Calculated properties

Experiment gives TiO2 (rutile, P42/mnm) a mean surface energy of 2.2 J/m² (anhydrous surface).
Task: estimate the r²SCAN result for TiO2 (P-31m).
Answer: weighted surface energy of the Wulff shape 0.91 J m⁻², area fraction of the dominant facet family in the Wulff shape 61 %, equilibrium morphology flatness 1.29, elongation of the Wulff shape 1, Wadell sphericity of the Wulff polyhedron 0.94 and formation energy at a particle size of 5 nm -3.187 eV per atom

Q: What does G0W0 from r²SCAN give for Al2S3 (Cc)?
A: The calculated G0W0+SOC direct band gap is 4.82 eV and the calculated minimum direct gap minus fundamental gap from G0W0 with spin-orbit coupling is 0.02 eV.

Task: estimate the r²SCAN+rVV10 result for the (010) surface of CuBS2 (Pca21).
Answer: ionization potential (IP) 5.59 eV

In the lab, SiC (F-43m) shows a band gap of 2.39 eV (cubic, 300 K).
Q: What does GW (G0W0 from r²SCAN) give for beta-SiC?
A: The calculated band gap is 2.57 eV.

Task: estimate the r²SCAN result for CrNb4Te4 (I4/m) (nonmagnetic calculation).
Answer: cell volume per atom 23.2 Å³ per atom

Task: estimate the r²SCAN result for LiScRuTe (F-43m).
Answer: ρ 6.55 g/cc, cohesive energy 3.85 eV per atom and DOS at EF 0.235 per eV per atom

Task: estimate the r²SCAN result for GeSi2O6 (Pbcn).
Answer: cell volume per atom 10.7 Å³ per atom

As measured, NaVO3 (Pnma) has a volume of 13.85 Å³/atom (diffraction).
Q: What does r²SCAN give for β-NaVO3 (Pnma)?
A: The cell volume per atom is 14.4 Å³ per atom.

Task: estimate the r²SCAN result for ScMo2N4 (0001) (P63/mmc).
Answer: electron work function 7.08 eV

Task: estimate the r²SCAN result for the (001) surface of NiTh2N3 (Immm) (remark: on (001), next to N and Th).
Answer: r2SCAN activation energy for H2 dissociation from the gas phase 0.15 eV, r2SCAN transition-state energy for H2 dissociation 0.15 eV and adsorption energy ΔE_ads of H2 dissociated into neighboring fragments, calculated with r2SCAN -0.35 eV

Q: What does r²SCAN give for BaIr3O6 (001) (C2/m) (remark: on (001), nearest to Ba and O)?
A: The adsorption energy ΔE_ads of H2 dissociated into neighboring fragments, calculated with r2SCAN is 0.56 eV.

Task: estimate the r²SCAN result for WPt3 (021) (Pmmn).
Answer: electron work function 5.30 eV

Q: What does r²SCAN+rVV10 give for BaTe (R-3m)?
A: The G is 17 GPa and the Young's modulus (Y) is 44 GPa.

Task: estimate the r²SCAN result for Hf6W3Mo2Re6Zn (R-3m).
Answer: G 91 GPa and Young's modulus (Y) 241 GPa

Q: What does r²SCAN+rVV10 give for RbLaSi2Te2O12 (P312)?
A: The cell volume per atom is 13.6 Å³ per atom.

Q: What does r²SCAN give for PtN2 (Pa-3)?
A: The cell volume per atom is 9.3 Å³ per atom.

Q: What does r²SCAN+rVV10 give for TaNCl (R-3m)?
A: The cell volume per atom is 16.0 Å³ per atom.

Q: What does r²SCAN give for Nb4WO13 (P1)?
A: The cell volume per atom is 12.1 Å³ per atom.

Task: estimate the r²SCAN+rVV10 result for InAlP2 (F-43m).
Answer: E_f -0.51 eV per atom

Q: What does r²SCAN give for MnFe3Co4 (Im-3m)?
A: The net magnetization is 2.36 Bohr magnetons per atom.

Task: estimate the HSE06 result for GdMg11Si12O35N (Pm).
Answer: calculated band gap 5.40 eV

In the lab, HfTiO4 (columbite-type (alpha-PbO2), disordered cations, Pbcn) shows a bulk modulus of 147 GPa (ceramic, 300 K, high-pressure x-ray diffraction).
Task: estimate the r²SCAN result for HfTiO4 (C2/c).
Answer: bulk modulus B 233 GPa

Task: estimate the r²SCAN result for KYAu4 (P6/mmm).
Answer: calculated band gap 0.00 eV

Task: estimate the r²SCAN+rVV10 result for Al2O (P-3m1).
Answer: E_f -1.70 eV per atom

Q: What does r²SCAN give for Lu5GaTe4 (I4/m)?
A: The cell volume per atom is 27.0 Å³ per atom.

Task: estimate the r²SCAN result for Cu2CdGaO4 (I-42m).
Answer: ρ 6.86 g/cc, energy relative to the most stable decomposition products 111 meV atom⁻¹, cohesive energy 4.01 eV per atom and DOS at EF 0.17 per eV per atom

Task: estimate the r²SCAN result for MgSc2Ga2O7 (P63mc).
Answer: bulk modulus B 185 GPa

Q: What does r²SCAN, against HSE06's band edges give for arsenic at the selenium position in ZnBe3Se4 (Pmn21)?
A: The acceptor level above the VBM is 1.06 eV, the deepest defect level measured from the nearest band edge is 1.06 eV, the photon energy at the acceptor emission maximum is 2.41 eV and the classical energy barrier to non-radiative capture at the defect is 3.79 eV.

Task: estimate the r²SCAN result for TaNb2Bi (P4/nmm).
Answer: G 22 GPa and Young's modulus (Y) 60 GPa

Q: What does PBEsol give for Zr14O3N13 (001) (Pm)?
A: The surface energy γ is 0.15 J m⁻².

Measurements on SiS2 (Ibam) find a density of 2020 kg/m³ (298 K) and a cohesive energy of 4.21 eV per atom (heats of formation).
Q: What does r²SCAN+rVV10 give for orthorhombic SiS2?
A: The ρ is 2.10 g/cc, the energy relative to the most stable decomposition products is 7 meV atom⁻¹ and the cohesive energy is 4.40 eV per atom.

Task: estimate the HSE06+D3 result for ScGaO3 (R-3).
Answer: net magnetization 0.00 Bohr magnetons per atom